First-principles data

DFT-PBE gives AlZnScC2 (P-4m2, no. 115) a hole mass (harmonic mean over directions) of 2.148 m_e. DFT-PBEsol gives Pt3ZrSi2Ge2 (Pm, no. 6) a density of states within about 0.2 eV of the Fermi level of 0.493 states/eV per atom. SevenNet-l3i5 (machine-learned potential) gives Zn2MgSe3 (P3m1, no. 156) a volume of 24.8 Å³ per atom. PBE+D3 predicts that Ba3AsBi (P6_3/mmc, no. 194) (remark: doubtful: it includes the strain energy of another functional's geometry) has a formation energy of -0.88 eV per atom. DFT-PBEsol predicts that Ag2TaNbO6 (R3) has an electron effective mass of 0.59 electron masses. SevenNet-0 (machine-learned potential) predicts that rutile SnO2 (P42/mnm) has a volume of 12.6 Å³ per atom. Experiment gives SnO2 (P42/mnm) a volume of 11.92 Å³/atom (diffraction). PET-OMAD-S (machine-learned potential) predicts that ruthenium metal has a volume of 13.3 Å³ per atom. Experiment gives Ru (P63/mmc) a volume of 13.55 Å³/atom (diffraction). DFT (LDA) predicts that MgZn3O4 (Pm-3m) has a formation energy of -2.00 eV per atom. DFT-PBE gives rutile HfO2 (P42/mnm) a lowest optical phonon at the zone centre (negative if imaginary) of 94.03 cm⁻¹. DFT-PBE predicts that TiMoIr3Co3 (P-4m2) (+1% biaxial strain in the (001) plane) has a volume of 13.3 Å³ per atom. PET-MAD-S 1.6 (machine-learned potential) predicts that 2H-copper(I) gallium oxide (P6_3/mmc, no. 194) (ε_biax = +1% in the (0001) plane) has a volume of 11.1 Å³ per atom. In experiments on unstrained CuGaO2 (R-3m), the volume is 11.32 Å³/atom (diffraction). DFT-PBEsol gives Zn3MgS2Se2 (Amm2, no. 38) a formation energy of -0.86 eV per atom. MACE-MPA-0 (machine-learned potential) gives CuCo2Nb (P3m1, no. 156) a lowest optical phonon at the zone centre (negative if imaginary) of 71.79 cm⁻¹. DFT-PBE gives Pb3HfTi2O9 (P-3m1) a formation energy of -2.39 eV per atom. Stillinger-Weber (force field) predicts that Zn3S2Se (P3m1, no. 156) (remark: without LO-TO splitting) has a highest zone-center phonon of 461 cm⁻¹. DFT-PBE gives SnSi7 (Pm, no. 6) (-1.5% biaxial strain in (001), no Poisson relaxation) a mean distance to the nearest neighbour of 2.371 Å, a shortest distance from Sn to its first shell of neighbours of 2.525 Å and a longest distance from Sn to its first shell of neighbours of 2.569 Å. DFT (LDA) predicts that L12 FeNi3 (ε_biax = -1.5% in the (001) plane) has a calculated band gap of 0.00 eV. DFT-PBEsol predicts that LaMg2Te3F (P-6m2, no. 187) (ε_biax = +1.6% in the (0001) plane) has a volume of 25.3 Å³ per atom. DFT-PBE predicts that ScYN2 (P4/mmm, no. 123) (sheared by +3.6% between the [001] and [110] axes) (remark: without LO-TO splitting) has a highest zone-center phonon of 512 cm⁻¹. LDA (VWN) predicts that Mn2SrAs2 (P-3m1, no. 164) (ε_biax = +2% in the (0001) plane) (remark: not the ground state) has a magnetic moment of 0.97 μB per atom. GFN1-xTB (tight binding) gives Al2GaP3 (P3m1, no. 156) (ε_biax = -1% in the (11-20) plane) an energy relative to the unstrained cell of 1.804 meV/atom and a mean in-plane stress, positive in tension of -1.398 GPa. PET-OMat-S (machine-learned potential) gives Ni2MgO3 (P-3m1, no. 164) (remark: without LO-TO splitting) a highest zone-center phonon of 573 cm⁻¹. GFN1-xTB (tight binding) predicts that WMo3S8 (Pmm2) (+0.8% biaxial strain in the (001) plane) (remark: doubtful: it relaxed to a cell whose proportions differ from the given one's by over 8%) has a hole mass (harmonic mean over directions) of 0.999 m_e, an energy relative to the unstrained cell of 0.864 meV/atom and a mean in-plane stress, positive in tension of 0.960 GPa. DFT-PBEsol gives Cd5S4Te (I-4m2, no. 119) a formation energy of -0.55 eV per atom.